Simulation summary

compound & space group & case & theory & remark & result & measured \\
\hline
HfZrCSe & P-6m2 & - & DFT-r2SCAN & - & density 9.254 g/cm³; mean distance to the nearest neighbour 2.431 Å; lattice constant a 3.458 Å; lattice constant c 12.50 Å; mean distance from the Se site to its 6 nearest neighbours 2.782 Å & - \\
NbZr3C2N2 & Cmmm & - & DFT-HSE06 & - & volume 12 Å³ per atom & - \\
delafossite copper(I) gallium oxide & R-3m & -0.8% uniaxial strain along [0001] & mBJ & - & calculated smallest direct gap 2.643 eV & CuGaO2 (Pna21): optical gap = 1.47 eV (at an unstated temperature, by diffuse reflectance, on a powder) \\
ordered Si0.25Sn0.75O2 & C2/m & - & DFT-PBEsol & - & volume 11 Å³ per atom & - \\
Sr3Zn3BiAs2H3 & R3 & at 7.5 GPa & DFT-PBEsol & without LO-TO splitting & highest zone-center phonon 1284 cm⁻¹ & - \\
Ti2GeC & R3m & - & MACE-MPA-0 (machine-learned potential) & - & volume 13 Å³ per atom & - \\
β1-Cu3Al & - & +2% biaxial strain in the (111) plane & LDA (VWN) & - & density of states within about 0.2 eV of the Fermi level 0.271 states/eV per atom; mean Fermi velocity 11.71 10⁵ m/s & - \\
KScS2 & P-3m1 & - & BEEF-vdW & - & calculated band gap 1.9 eV & - \\
potassium bismuth double tungstate & I-4 & - & DD-r2SCANH+SOC & - & calculated smallest direct gap 4.896 eV & - \\
MnZnSe2 & P-4m2 & - & LDA+U & - & largest spin moment on one atom 4.391 μB & - \\
Y6AsPSe4 & C2/m & - & PET-OMAD-S (machine-learned potential) & - & bulk modulus 89 GPa & - \\
ordered Ga0.2Al0.8N & Imm2 & +0.5% uniaxial strain along [100] & DFT-HSE06 & - & calculated band gap 4.4 eV & - \\
Ti3V3MoW2Co3 & Imm2 & - & DFT-r2SCAN & - & density of states within about 0.4 eV of the Fermi level 0.687 states/eV per atom; highest zone-centre vibration of the computed cell 325.1 cm⁻¹; energy of mixing from TiVMoCo and TiVWCo in the F-43m structure -0.223 meV/atom & - \\
Pb3SnO6 & R-3 & at 1.5 GPa & DFT-HSE06 & - & calculated band gap 1.8 eV & - \\
ordered Ta0.5Nb1.5Ni & Amm2 & -2.4% biaxial strain in the (100) plane, other dimensions held & BEEF-vdW & - & calculated band gap 0.0 eV & - \\
InAl4N3As2 & R3m & on the lattice of InGa4N3As2 & vdW-DF2 & - & density of states within about 0.2 eV of the Fermi level 0.127 states/eV per atom & - \\
SrTiN2 & R-3m & - & PET-MAD-S 1.6 (machine-learned potential) & - & elastic constant C44 126.8 GPa; Poisson's ratio (Hill average) 0.208; longitudinal speed of sound in a polycrystal 7.949 km/s; transverse speed of sound in a polycrystal 4.828 km/s; elastic Debye temperature 679.1 K & - \\
ordered Mg0.5Zn0.5O & P-6m2 & +1% biaxial strain in the (10-10) plane & DFT-PBEsol & - & volume 11 Å³ per atom & - \\
Cu2ZnBr4 & I-42m & - & SCAN+rVV10 & - & formation energy -0.7 eV per atom & - \\
Ta2NbAsB2 & Amm2 & on the lattice of Ta2NbAsP2 & DFT-HSE06 & - & density of states within about 0.2 eV of the Fermi level 0.510 states/eV per atom & - \\
Rb2CaPbO4 & P2/m & - & DFT-HSE06 & - & calculated band gap 2.5 eV & - \\
Ta3N2S & P6_3/mmc & - & DFT-PBEsol & - & bulk modulus 268 GPa & - \\
TiMnRhPb & F-43m & - & vdW-DF3-opt2 & without LO-TO splitting & highest zone-center phonon 219 cm⁻¹ & - \\
In2Al4N3As3 & P3m1 & on the lattice of Ga2Al4N3As3 & DFT-PBEsol & - & density of states within about 0.4 eV of the Fermi level 0.129 states/eV per atom & - \\